First-principles data

Task: estimate the PBEsol result for Co3ZnH (space group R3m).
Answer: mass density 8.84 g/cc and D(EF) 0.64 per eV per atom

Task: estimate the r2SCAN result for half-Heusler HfPtSn.
Answer: volume per atom 21.2 Å^3/atom
In experiments on it, the volume is 20.94 Å³/atom (diffraction).

Q: What does r2SCAN give for Na₂CuTaSe₄ (space group No. 23)?
A: The volume per atom is 31.1 Å^3/atom.

Task: estimate the PBE result for YPdPb (space group P-62m).
Answer: calculated energy gap 0.00 eV

Q: What does r2SCAN give for YMnGe (space group No. 194)?
A: The formation energy is -0.58 eV atom⁻¹.

Task: estimate the PBE result for ScNiAs (space group P-62m).
Answer: formation energy -0.99 eV atom⁻¹

Task: estimate the r2SCAN result for NaBO₂ (space group No. 14).
Answer: mass density 2.65 g/cc, signed distance to the hull of all other phases (positive above) 42 meV/atom and crystal binding energy relative to isolated atoms 5.63 eV atom⁻¹
Measurements on NaBO2 (hexagonal, R-3c) find a density of 2.464 g/cm³.

Q: What does PBE give for Na₂AuSb (space group No. 63)?
A: The mass density is 5.73 g/cc, the signed distance to the hull of all other phases (positive above) is -68 meV/atom and the crystal binding energy relative to isolated atoms is 2.44 eV atom⁻¹.

Task: estimate the r2SCAN+rVV10 result for Li₂Ti₂WOF₁₄ (space group No. 5).
Answer: net magnetization 0.00 Bohr magnetons per atom

Q: What does r2SCAN give for MnCrTe₂ (space group No. 164) (remark: the magnetic order is undecided)?
A: The net magnetization is 1.00 Bohr magnetons per atom.

Task: estimate the r2SCAN result for BaAl4Te7 (space group Pmn21).
Answer: r2SCAN electronic dielectric constant 6.91

Q: What does r2SCAN+U give for KMnF3 (space group I4/mcm)?
A: The mass density is 3.42 g/cc and the signed distance to the hull of all other phases (positive above) is -23 meV/atom.
Experimentally, KMnF3 (perovskite, Pm-3m) has a density of 3.42 g/cm³.

Task: estimate the r2SCAN result for CaFe₂S₄ (space group No. 15).
Answer: mass density 2.75 g/cc and crystal binding energy relative to isolated atoms 4.37 eV atom⁻¹

Task: estimate the r2SCAN result for CsCl-type LuAg.
Answer: mass density 10.62 g/cc, signed distance to the hull of all other phases (positive above) -51 meV/atom, crystal binding energy relative to isolated atoms 3.91 eV atom⁻¹ and D(EF) 0.53 per eV per atom

Task: estimate the r2SCAN result for NaVCl₂F₄ (space group No. 12).
Answer: formation energy -2.47 eV atom⁻¹

Task: estimate the r2SCAN result for Na₂Au₃Zn₁₄ (space group No. 166).
Answer: formation energy -0.14 eV atom⁻¹